First-principles data

Crystal & Symmetry & Case & Method & Remark & Computed widest gap near the Fermi level [eV] & measured \\
\hline
KP$_2$BiS$_6$ & No. 4 & neutral missing phosphorus atom (VP) (site 2 of 2), 40-atom cell & PBEsol & doubtful & 0.963 & undoped KP2BiS6 (P21): band gap = 2.3 eV (powder, 295 K, UV-vis diffuse reflectance) \\